{"compound": "La₂Hf₂O₇ pyrochlore", "method": "HSE06", "cell volume per atom [Å³/atom]": 14.2}
{"compound": "K", "space_group": "Im3̄m, No. 229", "method": "r2SCAN+D3", "lattice parameter a [angstrom]": 5.292, "measured": "a = 5.2 Å"}
{"compound": "Cu2MgSiS4", "space_group": "Pmn21", "method": "BLYP", "cell volume per atom [Å³/atom]": 20.1, "measured": "volume = 18.83 Å³/atom (293 K, diffraction)"}
{"compound": "PtTe", "space_group": "R3̄m, No. 166", "method": "PBEsol", "lattice parameter a [angstrom]": 3.964, "lattice constant c [angstrom]": 19.828, "measured": "a = 3.963, c = 19.983 Å (ZrCl type, monoclinic structure described in idealised rhombohedral symmetry, hexagonal axes)"}
{"compound": "cubic KTaO₃", "method": "HSE06, corrected for spin-orbit coupling", "ΔE_f [eV atom⁻¹]": -2.74, "measured": "formation enthalpy = -1408 kJ/mol, or -2.919 eV/atom (perovskite, powder, calorimetry)"}
{"compound": "CsGeI₃", "space_group": "R3m, No. 160", "method": "BLYP", "remark": "it relaxed far from the starting structure", "ΔE_f [eV atom⁻¹]": -0.89}
{"compound": "perovskite KCuF₃", "space_group": "I4/mcm, No. 140", "method": "r2SCAN+rVV10", "remark": "in its own antiferromagnetic order", "magnetic moment [μB/atom]": 0.00}
{"compound": "CaSiN₂", "space_group": "Pbca, No. 61", "method": "optB88-vdW", "calculated E_g [eV]": 3.55, "measured": "optical gap = 4.16 eV (orthorhombic, powder, diffuse reflection spectrum)"}
{"compound": "double perovskite Ba₂CoWO₆", "method": "LDA", "cell volume per atom [Å³/atom]": 12.5, "measured": "volume = 13.30 Å³/atom (diffraction)"}
{"compound": "CsCl-type YAg", "method": "PBE", "ΔE_f [eV atom⁻¹]": -0.35, "measured": "formation enthalpy = -53.6 kJ/mol, or -0.278 eV/atom"}
{"compound": "tetragonal TlS", "space_group": "I4/mcm, No. 140", "method": "B3LYP", "calculated minimum vertical gap between the valence and conduction bands [eV]": 2.24, "measured": "TlS (TlS II, α-NaFeO2 type, R-3m): optical gap = 1.0 eV (298 K, metastable high-pressure phase, measured at ambient pressure; approximate, ±0.1 eV, optical absorption)"}
{"compound": "Hg₂SO₄", "space_group": "P2/c, No. 13", "method": "PBEsol", "unit cell dimension b [angstrom]": 4.512, "lattice constant c [angstrom]": 8.439, "β angle [degrees]": 92.49, "measured": "a = 6.277, b = 4.429, c = 8.36 Å (single crystal, 295 K, single-crystal X-ray diffraction, on the paper's own axes)"}
{"compound": "chalcopyrite LiInTe₂", "system": "on the r2SCAN+rVV10 structure", "method": "LC-ωPBE", "calculated E_g [eV]": 6.73, "measured": "band gap = 1.5 eV (tetragonal, direct)"}
{"compound": "Cu3N", "space_group": "Pm-3m", "method": "LDA", "ΔE_f [eV atom⁻¹]": 0.20, "measured": "formation enthalpy = 75 kJ/mol (298 K)"}
{"compound": "tetragonal KN₃", "space_group": "I4/mcm, No. 140", "method": "r2SCAN+rVV10", "cohesion energy [eV atom⁻¹]": 4.07}
{"compound": "Mn3B4", "space_group": "Immm", "method": "optB88-vdW", "ΔE_f [eV atom⁻¹]": -0.38, "measured": "formation enthalpy = -236.4 kJ/mol (orthorhombic, 298 K)"}
{"compound": "Gd₂CuO₄", "space_group": "I4/mmm, No. 139", "method": "BLYP", "lattice parameter a [angstrom]": 3.953, "lattice constant c [angstrom]": 12.154, "measured": "a = 3.89, c = 11.8 Å (diffraction)"}
{"compound": "CdCl2-type NiCl2", "space_group": "R-3m", "method": "LAK", "ΔE_f [eV atom⁻¹]": -1.31, "measured": "formation enthalpy = -305.3 kJ/mol, or -1.055 eV/atom (298 K)"}
{"compound": "anatase (TiO₂)", "method": "revPBE+D3", "cell volume per atom [Å³/atom]": 11.4, "measured": "volume = 11.17 Å³/atom (diffraction)"}
{"compound": "Sn₄As₃", "space_group": "R3̄m, No. 166", "method": "HSE06", "remark": "the same as without the splitting, since it is a metal in HSE06", "highest vibrational frequency at Γ including longitudinal-transverse optical splitting [1/cm]": 175}
{"compound": "LaPt", "space_group": "Cmcm, No. 63", "method": "r2SCAN+rVV10", "ΔE_f [eV atom⁻¹]": -1.24, "measured": "formation enthalpy = -199 kJ/mol (298 K, high temperature calorimetry)"}
{"compound": "Bi₂MnTe₄", "space_group": "R3̄m, No. 166", "method": "vdW-DF3-opt2", "ΔE_f [eV atom⁻¹]": -0.16}
{"compound": "MgCu2-type NdPt₂", "method": "HSE06", "lattice parameter a [angstrom]": 7.738, "measured": "a = 7.694 Å (C15 Cu2Mg type)"}
{"compound": "EuAuSb", "space_group": "P63/mmc", "method": "r2SCANh", "lattice parameter a [angstrom]": 4.696, "lattice constant c [angstrom]": 8.539, "measured": "a = 4.669, c = 8.486 Å"}